First-principles data

DFT (PBE) run on orthorhombic magnesium silicon nitride (Pna21, orthorhombic), (100) facet, 13.3 Å film finished: surface energy = 1.85 J/m²
DFT (PBE) run on Sn5SiGe6 (P31m, trigonal) finished: bulk modulus = 49 GPa
vdW-DF-C09 run on LaTe3 (Cmcm), sheet, 2 layers finished: work function = 5.32 eV; vs observed: LaTe3 (Cmcm): work function = 4.7 eV (film, 20 nm, (010) face, Kelvin probe force microscopy immediately after exfoliation)
DFT (PBE) run on Sc2AlN3 (C2/m, monoclinic) (remark: doubtful) finished: static dielectric constant = 169.6
DFT (PBEsol) run on In2Ga3As5 (C2) finished: lattice constant a = 13.00 Å, lattice constant b = 5.834 Å, lattice constant c = 9.194 Å, density = 5.458 g/cm³, mean distance to the nearest neighbour = 2.490 Å, β of the conventional cell = 134.8 °
PW91 run on In2Ga (Fmmm, orthorhombic) (remark: doubtful: it includes the strain energy of another functional's geometry) finished: formation energy = 0.05 eV per atom
rev-vdW-DF2 run on TiGeSi (Fdd2) (remark: doubtful: it includes the strain energy of another functional's geometry) finished: formation energy = -0.43 eV per atom
DFT (PBEsol) run on tungsten(IV) sulfide (WS2), neutral vacancy on the S sublattice in a sheet, 36-atom cell finished: ionization energy = 5.72 eV